First-principles data

In2BiPO8 (Immm, no. 71) by Hartree-Fock -> average volume per atom 11.2 Å^3/atom
NaZn2GaO4 (I-42m, no. 121), (110) in-plane biaxial strain of +2% by DFT-LDA -> average volume per atom 12.0 Å^3/atom
RbZn2BO3Br2 (R32, no. 155) by DFT-LDA -> average volume per atom 22.2 Å^3/atom
RhAlBr6 (C2, no. 5) by HSE06+D3 -> average volume per atom 27.4 Å^3/atom
KYS2 (P-3m1, no. 164) by HISS -> average volume per atom 26.1 Å^3/atom; vs experimental value: KYS2 (R-3m): volume 25.54 Å³/atom (293 K, diffraction)
ordered Ga0.25Al0.75Sb (P-4m2, no. 115) by AM05 -> average volume per atom 29.3 Å^3/atom
W5Mo4 (I4/mmm, no. 139), P = 2.5 GPa by DFT (PBEsol) -> average volume per atom 15.4 Å^3/atom
β-lead(IV) oxide (P42/mnm, no. 136), (110) in-plane biaxial strain of +1% by hybrid DFT (HSE06) -> average volume per atom 14.1 Å^3/atom; vs experimental value: unstrained PbO2 (P42/mnm): volume 13.88 Å³/atom (diffraction)
Na3AgLi2Sb2 (P3m1, no. 156) by DFT (r2SCAN) -> average volume per atom 23.8 Å^3/atom
MgRu2Al3 (P4/mmm, no. 123) by DFT (r2SCAN) -> average volume per atom 14.7 Å^3/atom
SrCuAgGeS3Se (P1, no. 1) by hybrid DFT (HSE06) (remark: doubtful: this method may have relaxed the cell to another structure than the given one) -> average volume per atom 22.5 Å^3/atom
Hf4Nb4InSn (Cmmm, no. 65) by DFT (r2SCAN) -> average volume per atom 20.2 Å^3/atom